DFT results

r2SCAN+U gives K3MoO4 (space group Pnma) a D_calc of 3.11 g/cc and an energy above the convex hull of competing phases of 7 meV per atom.
r2SCAN+rVV10 gives a (30-31) slab of Be3Ni2Zr (space group #191) an E_surf of 2.78 J/m^2.
DFT (r2SCAN) predicts that the (001) surface of siliceous ferrierite (SiO2) (space group Immm) has an ionization potential (IP) of 5.75 eV. In experiments on SiO2 (amorphous), the ionisation energy is 9.4 eV.
r2SCAN+U gives a (311) slab of NiB4O7 (space group #216) (remark: may be polar) an E_surf of 1.16 J/m^2.
hybrid DFT (HSE06) gives Ruddlesden-Popper barium orthostannate a computed bandgap of 4.37 eV.
r2SCANh gives KHI2 (space group P21/c) a computed direct band gap of 4.91 eV, a computed band gap including spin-orbit coupling of 4.65 eV, a D_calc of 3.19 g/cc and an energy above the convex hull of competing phases of 29 meV per atom.
hybrid DFT (HSE06) predicts that BiLa4O4I (space group #123) has a ΔH_f of -2.93 eV/atom.
DFT (r2SCAN) gives InZr4N3 (space group P63/mmc) a mean atomic volume of 14.7 Å³ per atom.
phonons alone in PBEsol, with the spins held in order, at 300 K gives Cr4CuLiTe8 (space group #216) a ρ_ph(300 K) of 75.06 micro-ohm cm and a phonon-limited electron mean free path at 300 K of 12.4 nm.
r2SCAN+rVV10 gives PtGeS (space group #29) (temperature: 300) a r2SCAN Boltzmann-transport lattice thermal conductivity κ_l along the best-conducting direction at 300 K of 29.08 W/m-K, a Tr(κ_L)/3 of the isotopically pure material at 300 K (BTE, r2SCAN functional) of 26.79 W/m-K, a Γ_4ph/Γ_total of heat-carrying phonons at 300 K (r2SCAN, BTE) of 3.1 %, a MFP below which phonons contribute 50% of κ_lat at 300 K (r²SCAN, BTE) of 154.3 nm, a r2SCAN-BTE κ_l ∥ a at 300 K of 26.08 W/m-K and a κ_ph(300 K) parallel to b from the Peierls–Boltzmann equation at the r²SCAN level of 21.96 W/m-K.
DFT (r2SCAN) gives a (100) slab of AlSc3N (space group #221) an E_surf of 1.52 J/m^2.
r2SCAN+U predicts that KFeO2 (space group Pbca) has a maximum local magnetic moment of 3.68 Bohr magnetons, a net magnetization of 0.00 T and an energy advantage of parallel spin alignment over the best alternative arrangement of -312 meV per magnetic atom. As measured, KFeO2 (Pbca) has an ordered moment of 3.91 μB (for Fe, neutron powder diffraction).